BeY₂Ca₂N₄ (C2/m) by HSE06 => calculated band gap 1.88 eV
Li₂WO₄·H₂O (P2/c) by r²SCAN+rVV10 => calculated band gap 4.14 eV
FeAl (iron monoaluminide) (Pm3̄m) by GGA-PBE => volume 11.9 Å³ per atom [expt.: volume = 12.32 Å³/atom (diffraction)]
Cr₂CaAs₂ (I4/mmm) by r²SCAN => density 5.03 g/cm³, energy above competing phases 36 meV/atom, cohesive energy 3.61 eV/atom, states at Fermi level 0.48 per eV per atom
Sb₄As₂Te₃ (P3̄m1) by r²SCAN+rVV10 => energy of formation -0.05 eV per atom
Mn₂B (dimanganese boride) (I4/mcm) by GGA-PBE => calculated band gap 0.00 eV [expt.: Mn2B (phase not stated): band gap = 0 eV (a metal, no gap)]
Fe₅Rb₄O₁₀ (I4̄) by r²SCAN+U => density 3.98 g/cm³, states at Fermi level 0.553 per eV per atom
TiW2Os (F-43m) by GGA-PBE => volume 15.5 Å³ per atom